Simulation summary

scandium sesquitelluride (Sc2Te3) in R-3m, rhombohedral by PBE+D3(BJ) → volume 28 Å3/atom; vs experimental value: Sc2Te3 (Fddd): volume 29.41 Å³/atom (298 K, diffraction)
TiZrSi2O8 in I-4, tetragonal by MACE-MPA-0 (machine-learned potential) → volume 10 Å3/atom
L12 Ni3Fe in Pm-3m, cubic by EAM (force field) → volume 10 Å3/atom; vs experimental value: volume 11.14 Å³/atom (diffraction)
Cs4As3Cl3 in Cm by DFT-r2SCAN → volume 42 Å3/atom
Ni3Sn2Sb2 in C2/m, monoclinic by DFT-PBE → volume 19 Å3/atom
CdZnSeTe in P3m1, trigonal by Stillinger-Weber (force field) → volume 28 Å3/atom
Hf2Sn2S3Se5 in Cm, monoclinic by r2SCAN+D3(BJ) → volume 25 Å3/atom
silver monobromide (AgBr) in F-43m, cubic by AM05 → volume 30 Å3/atom; vs experimental value: AgBr (Fm-3m): volume 24.04 Å³/atom (diffraction)
InGa2As2Sb in P3m1 by DFT-r2SCAN → volume 27 Å3/atom
KRbH2 in P4/mmm, tetragonal by DFT-PBEsol → volume 24 Å3/atom
Ta3C2P in R32, rhombohedral by PET-OMAD-S (machine-learned potential) → volume 13 Å3/atom
CsTlBr3 in Pm-3m by RPBE → volume 44 Å3/atom